DFT results

L21 MnCo2Ge / MVS / density of states within about 0.4 eV of the Fermi energy: 0.502 states/eV per atom / degree of spin polarisation around EF: 4.57 % / largest local magnetic moment (spin contribution): 3.306 Bohr magnetons; vs experiment: ordered moment 3.25 μB (for Mn, XMCD)